Al2MgS2Se2 (space group I41md) by DFT (PBE) => mh* (harmonic average over directions) 0.477 m_0
Sc2InGa2N5 (space group R-3m), +2.25% biaxial strain in the (0001) plane, other dimensions held by optB88-vdW => theoretical lowest direct bandgap 1.391 eV
AlOCl, sheet, on the lattice of VOCl by AM05 => CBM depth below vacuum 2.54 eV
cubic potassium hexabromotellurate(IV) by vdW-DF-cx => average volume per atom 33.6 Å³ per atom; vs lab value: volume 34.47 Å³/atom (diffraction)
C (carbon) (space group Ia-3), -1.2% (110) biaxial strain by SCC-DFTB (tight binding) => me* 0.54 m_0; vs lab value: unstrained C (diamond, Fd-3m): electron mass 0.386 m_e (single crystal, conductivity, time-resolved cyclotron resonance)
Co2Si (dicobalt silicide) (space group Pnma) by SevenNet-l3i5 (machine-learned potential) => average volume per atom 10.7 Å³ per atom; vs lab value: volume 10.89 Å³/atom (diffraction)
Mo2SeTe3 (space group P3m1), +1% uniaxial strain along [0001] by rVV10 => average volume per atom 25.4 Å³ per atom
ordered Cd0.5Zn0.5S0.5Se0.5 (space group P3m1) by DFT (PBEsol) => lowest zone-center optical phonon frequency (negative if imaginary) 44.46 1/cm